r²SCAN gives NaAcW2O8 [No. 82] a volume of 14.6 Å³/atom.
r2SCAN+rVV10 gives Tl2MnNp2S6 [No. 12] a volume of 26.9 Å³/atom.
r²SCAN gives Ba3AuAl4 [No. 59] a volume of 31.9 Å³/atom.
r²SCAN predicts that Ba2Ag3Al [No. 69] has a volume of 30.3 Å³/atom.
r²SCAN predicts that ordered Hf0.5Ti0.5Pd2 [No. 12] has a volume of 16.0 Å³/atom.
In the lab, PdZn (P4/mmm) shows a volume of 14.06 Å³/atom (diffraction). r²SCAN gives L10 PdZn [No. 123] a volume of 13.9 Å³/atom.
r²SCAN predicts that CaAsO3 [No. 63] has a volume of 13.3 Å³/atom.
r²SCAN predicts that MnCo3Al4 [No. 123] has a volume of 11.9 Å³/atom.